PET-MAD-S 1.6 (machine-learned potential) predicts that the magnesium indium oxide Mg3In2O6 (R3m) has a shear modulus (Hill average) of 50.70 GPa, a Young's modulus (Hill average) of 135.0 GPa, an elastic constant C11 of 217.7 GPa, an elastic constant C12 of 137.4 GPa, an elastic constant C13 of 76.96 GPa and an elastic constant C33 of 198.6 GPa. HSE06 gives MgGeSe2 (R-3m) a theoretical band gap of 1.21 eV. rVV10 predicts that CsLaTe2 (R3m) (remark: doubtful: it includes the strain energy of another functional's geometry) has an energy of formation of -1.48 eV/atom. LDA gives the potassium sodium phosphide KNa2P (Pmmn) an energy of formation of -0.31 eV/atom. HSE06 predicts that the titanium tungsten indium carbide TiWInC (P63mc) has a volume of 14.4 Å³/atom. r²SCAN gives intermetallic TiRh4Zn2Mg (P4/mmm) (fixed TiRh4Zn2Al cell) a density of states within about 0.2 eV of the Fermi level of 0.344 states/eV per atom. r²SCAN gives C40 TaGe2 a lattice constant a of 4.967 Å, a lattice constant c of 6.751 Å, a density of 11.27 g/cm³, a mean distance to the nearest neighbour of 2.662 Å, a shortest distance from Ta to its first shell of neighbours of 2.675 Å and a longest distance from Ta to its first shell of neighbours of 2.893 Å. Experimentally, TaGe2 (P6222) has a = 4.938, c = 6.73 Å (diffraction) and a density of 11.392 g/cm³ (CrSi2 type, X-ray density). PBEsol+DMFT gives ilmenite NiTiO3 (remark: not the ground state) a largest lasting moment of a d shell in the paramagnet of 1.855 μB and a largest instantaneous moment of a d shell of 1.898 μB.